First-principles data

Formula & Symmetry & System & Method & Remark & Highest zone-center phonon frequency [cm⁻¹] & expt. \\
\hline
CuLiS & F-43m & at 12 gigapascals & PBEsol+U & without LO-TO splitting & 456 & - \\
HfSiO4 & P-6m2 & - & PBEsol & without LO-TO splitting & 1169 & HfSiO4 (I41/amd): highest zone-centre phonon 1018 cm⁻¹ (Raman spectroscopy) \\
Zr2Si & R-3m & - & PBE & without LO-TO splitting & 370 & - \\
CuPt-type In0.5Ga0.5P & - & under biaxial strain of +3% in the (0001) plane, other dimensions fixed & MACE-MPA-0 (machine-learned potential) & without LO-TO splitting & 325 & unstrained In0.5Ga0.5P (alloy, F-43m): highest zone-centre phonon 372 cm⁻¹ (infrared transmission) \\